First-principles data

CdHg2Te3 (Imm2), under biaxial strain of +2.4% in the (001) plane, other dimensions fixed | GGA-PBEsol | computed Eg: 0.00 eV
ZrNiGe2Si2 (C2) | r²SCAN | computed Eg: 0.00 eV
ordered Sn0.375Si0.625 (C2/c) | GGA-PBE | computed Eg: 0.48 eV
ordered TiSi0.5Ge1.5 (C2), uniaxial strain ε = -0.5% along [001] | GGA-PBE | computed Eg: 0.00 eV
AlYO3 (P3m1), under 4.5 GPa | DFT-LDA | computed Eg: 3.03 eV
ordered CsSnCl1.5Br1.5 (Pmm2) | HSE06@PBE | computed Eg: 1.34 eV [measured: CsSnCl1.5Br1.5 (alloy, Pm-3m): band gap = 2.26 eV (diffuse reflectance)]
Sc2O3 (R-3c), at the lattice parameters of In2O3 | DFT-LDA | computed Eg: 3.75 eV [measured: unstrained Sc2O3 (Ia-3): band gap = 5.9 eV (single crystal)]
Fe3PtPdNi (Amm2), -1.6% uniaxial strain along [100] | GGA-PBE | computed Eg: 0.00 eV